{"formula": "RbH", "sg": "Pm3̄m, #221", "xc": "r2SCAN", "volume [Å³ per atom]": 23, "measured": "RbH (Fm-3m): volume = 27.35 Å³/atom (298 K, diffraction)"}
{"formula": "As₄Te₃", "sg": "R3̄m, #166", "xc": "r2SCAN+rVV10", "volume [Å³ per atom]": 26}